At the GW (G0W0@PBE) level, zinc-blende GaAs (space group F-43m) shows a calculated energy gap of 0.59 eV. Experiment gives GaAs (F-43m) a band gap of 1.4 eV (300 K).

At the LAK level, MoAg (space group Cmmm, orthorhombic) (+2% [001] uniaxial strain, lateral dimensions fixed) shows a calculated energy gap of 0.00 eV.

At the GW (G0W0@PBE) level, Cs2IBr (space group Fm-3m) (+1.6% biaxial strain in the (001) plane) shows a calculated energy gap of 6.06 eV.

At the PBEsol level, L10 NiFe (space group P4/mmm) (+1.5% biaxial strain in the (100) plane) shows a calculated energy gap of 0.00 eV.

According to PBEsol, MnTe (space group P63/mmc) has a calculated energy gap of 0.00 eV. Measurements on it find a band gap of 1.3 eV (roughly, an indirect gap, at liquid-helium temperature, on a bulk sample).

At the r²SCAN+rVV10 level, MnFePt3Ni3 (space group P-4m2, tetragonal) shows a calculated energy gap of 0.00 eV.

According to HSE06@PBE, SnSi2Ge3 (space group C222, orthorhombic) (biaxially strained by +2% in the (001) plane, cell otherwise fixed) has a calculated energy gap of 0.70 eV.

At the PBE level, ScHf5 (space group P-62m, hexagonal) (P = 1 GPa) shows a calculated energy gap of 0.00 eV.

According to PBE0@PBE, In2AlGaAs4 (space group Pm, monoclinic) has a calculated energy gap of 1.69 eV.

According to PBEsol, PbCdSSe (space group P3m1, trigonal) (+1% [11-20] uniaxial strain, lateral dimensions fixed) has a calculated energy gap of 0.50 eV.

According to HSE06@PBE, w-boron nitride (+0.75% (0001) biaxial strain) has a calculated energy gap of 6.64 eV. Measurements on unstrained BN (hexagonal, P63/mmc) find a band gap of 6.0 eV (direct).

At the GW (G0W0@PBE) level, rhombohedral aluminium carbide (under uniaxial strain of +3% in the [0001] direction) shows a calculated energy gap of 1.99 eV. Measurements on unstrained Al4C3 (R-3m) find a band gap of 2.0 eV (approximate value).

At the PBE level, ZrPtSi2 (space group Pmn2_1, orthorhombic) shows a calculated energy gap of 0.00 eV.

According to vdW-DF, HfZrO4 (HZO) (space group P-4m2, tetragonal) (in the HfTiO4 lattice) has a calculated energy gap of 4.32 eV.

At the PBE level, CaMg2Bi2 (space group P-3m1, trigonal) shows a calculated energy gap of 0.64 eV.

At the LDA level, GaSi2 (space group P-3m1, trigonal) (in the GaAl2 lattice) shows a calculated energy gap of 0.00 eV.